DFT results

formula, space group, system, functional, remark, result, experimental value
MnAu3Cd, P21/m, -, DFT-r2SCAN, -, "⟨d_NN⟩ (Cd site, 12-fold coordination) 2.935 Å", -
foordite tin niobate, -, -, r²SCAN0, -, computed bandgap energy 3.37 eV, band gap = 2.4 eV
tetragonal Ag1 Pd1 Ti8 Zn2, I4/mmm, -0.5% [001] uniaxial strain, DFT-PBEsol, -, "N(E) within ~0.4 eV of E_F 0.761 states/eV per atom; strain energy 0.093 meV atom⁻¹; uniaxial stress (+ tensile, − compressive) -0.241 GPa", -
triclinic S4 Sb1 Sr1, P-1, under biaxial strain of -1.5% in the (001) plane, DFT-PBEsol, -, effective mass of electrons 0.48 m0, -
orthorhombic O3 Ti1, Cmcm, -, rev-vdW-DF2, -, lowest optical phonon frequency at Γ (imaginary shown as negative) 139.3 cm-1, -
rhombohedral Al1 Co8 Nb2 Ta1, R3m, +0.5% [0001] uniaxial strain, DFT-PBEsol, -, "N(E) within ~0.4 eV of E_F 1.336 states/eV per atom; maximum atom-resolved spin moment 0.002 μ_B; strain energy 0.294 meV atom⁻¹; uniaxial stress (+ tensile, − compressive) 1.658 GPa", -
tetragonal Al2 Ge1 Se1, I-42d, under biaxial strain of -2.4% in the (001) plane, DFT (LDA), -, effective mass of electrons 0.33 m0, -
CeLaCd3Pb3, P-4m2, -2.4% biaxial strain in the (100) plane, DFT-PBEsol, -, cell volume per atom 25.3 Å3/atom, -
rhombohedral As2 O8 Sr3, R-3m, at the lattice parameters of Sr3Nb2O8, HSE06@PBE, -, computed minimum direct band gap 5.514 eV, -
monoclinic Br4 K2 Pb1, C2/m, -, PET-MAD-S 1.6 (machine-learned potential), without LO-TO splitting, maximum zone-center phonon frequency (no LO-TO splitting) 141 cm-1, -
rhombohedral Ge4 In3 O14 Y1, R-3m, -, MACE-MPA-0 (machine-learned potential), -, stiffness matrix element C44 96.60 GPa; Hill-averaged Poisson ratio 0.301; longitudinal sound velocity v_l (polycrystalline) 6.862 km s⁻¹; polycrystalline shear wave velocity 3.661 km s⁻¹; Debye temperature from elastic constants 545.9 K, -
tetragonal Al4 Ge1 Sb2 Se1, I-42m, -, DFT (LDA), -, effective mass of electrons 0.12 m0, -
tetragonal Fe1 In3 Ir4, P4/mmm, -, DFT-PBEsol, -, lowest optical phonon frequency at Γ (imaginary shown as negative) 74.74 cm-1, -
monoclinic C4H9PO4S, Pc, -, r²SCAN+D3(BJ), -, computed bandgap energy 4.33 eV, -
Mn5Co, P-62m, -, DFT-r2SCAN, -, a-axis lattice constant 4.264 Å; lattice parameter c 3.921 Å; ρ 8.972 g cm⁻³; average nearest-neighbor distance 2.420 Å; min. Co–1NN distance 2.418 Å; first-shell Co bond distance (max.) 2.462 Å, -
monoclinic Cu3 Ge1 O4, Pc, -, DFT-PBEsol, -, total magnetic moment per atom 0.12 μB per atom, -
tetragonal CoO (cobalt monoxide), P4_2/mmc, -, DFT-r2SCAN, -, cell volume per atom 9.4 Å3/atom, CoO (Fm-3m): volume = 9.71 Å³/atom (diffraction)
orthorhombic Co2 Fe6 Ni1 Pt3, Amm2, -, DFT-PBEsol, -, total magnetic moment per atom 1.72 μB per atom, -
Hf2B3, Cmcm, -, MS-PBEl, -, N(E) within ~0.2 eV of E_F 0.305 states/eV per atom, -
URu2Si2, I4/mmm, -, HISS, not the ground state, total magnetic moment per atom 0.40 μB per atom, -
In8Al2P8BiSb, Pm, -2% biaxial strain in the (010) plane, DFT-r2SCAN, -, first-shell Bi bond distance (max.) 2.838 Å, -
Pd3Pt2Ni3, R3m, -, EAM (force field), -, bulk modulus B_0 191 GPa, -
monoclinic Si4 Ti1 W1 Zr2, Pm, -, rev-vdW-DF2, -, N(E) within ~0.2 eV of E_F 0.528 states/eV per atom, -
orthorhombic Al1 B3 Ga4 P8, Pmm2, -, DFT-r2SCAN, -, effective mass of electrons 0.36 m0, -
In2Ga2Te3Se3, Cm, -, DFT-r2SCAN, -, effective mass of electrons 0.13 m0, -
AgIn6Bi, P4/mmm, -, DFT-HSE06, -, cell volume per atom 26.1 Å3/atom, -
monoclinic Hf1 S3 Zr1, C2/m, -, MS1, -, N(E) within ~0.2 eV of E_F 0.438 states/eV per atom, -
Mo1 Se8 Sn3, -, nanosheet, DFT-PBEsol, not the ground state, WF 5.48 eV, -
rhombohedral Co4 Mn1 Te6, R-3, under biaxial strain of -3% in the (0001) plane, GAM, not the ground state, total magnetic moment per atom 0.32 μB per atom, -
alpha-Sr2VO4, I4/mmm, under biaxial strain of -1.5% in the (100) plane, MACE-MPA-0 (machine-learned potential), -, cell volume per atom 13.6 Å3/atom, unstrained Sr2VO4 (I4/mmm): volume = 13.22 Å³/atom (diffraction)
trigonal Co3 Pd2 Pt3, P3m1, -, HSE03, -, total magnetic moment per atom 1.01 μB per atom, -
monoclinic Bi1 F5 Ni1, C2/c, parallel spin configuration, DFT-PBEsol, -, maximum atom-resolved spin moment 1.676 μ_B, -